Simulation summary

rVV10 predicts that α-ZrNCl in Pmmn (remark: doubtful) has an effective mass of electrons of 0.54 m_0.

DFT-r2SCAN gives MnCoAl2 in P4/mmm (+2.4% biaxial strain in the (110) plane, other dimensions held) a N(E) within ~0.2 eV of E_F of 0.575 states/eV per atom, a ⟨v_F⟩ of 4.188 10⁵ m/s, a spin polarization near the Fermi level of -4.85 % and a highest spin magnetic moment among all atomic sites of 2.937 Bohr magnetons.

Stillinger-Weber (force field) gives Hg2Zn2SeSTe2 in P3m1 (-1.5% uniaxial strain along [0001]) a strain-induced change in total energy of 1.354 meV/atom and a σ_uniaxial (tensile > 0) of -1.045 GPa.

RPBE gives Mg5CuO6 in P2/m a net magnetization of 0.08 μB per atom.

MACE-MPA-0 (machine-learned potential) predicts that Ba2ZrPbO6 in P4/mmm has a stiffness matrix element C44 of 57.91 GPa.

Experiment gives Zn0.8Mg0.2O (alloy, Fm-3m) a smallest direct gap of 4.73 eV (film, abstract says band gap). DFT-PBEsol predicts that rhombohedral Zn4MgO5 in R3m ((0001)-plane biaxial strain: -1.5%) has a calculated minimum direct band gap of 1.065 eV.

DFT-PBE gives rhombohedral CdSnF4 in R-3m (remark: without LO-TO splitting) a highest Γ-point phonon frequency of 309 cm^-1.

WC predicts that tetragonal TaLaCd2N4 in I-4m2 (remark: doubtful: it includes the strain energy of another functional's geometry) has a heat of formation of -0.68 eV/atom.

DFT-r2SCAN gives hexagonal CuCo5 in P-62m (+3.6% strain applied along the [1-100] axis) a N(E) within ~0.2 eV of E_F of 0.642 states/eV per atom, a spin polarization near the Fermi level of -58.37 % and a highest spin magnetic moment among all atomic sites of 1.824 Bohr magnetons.

DFT-PBEsol gives orthorhombic NiPtGeSi in Pmn2_1 ((100)-plane biaxial strain: +0.75%) an electronic density of states at the Fermi level N(E_F) of 0.292 states/eV per atom, a strain-induced change in total energy of 1.039 meV/atom and an average of the two in-plane principal stresses (tension taken as positive) of 1.585 GPa.

CHGNet 0.3.0 (machine-learned potential) predicts that cubic Mo4ZrHf in F-43m has a volume of 18.3 Å³/atom.

r2SCAN+rVV10 predicts that orthorhombic AlBAs2 in Amm2 has a calculated energy band gap of 0.80 eV.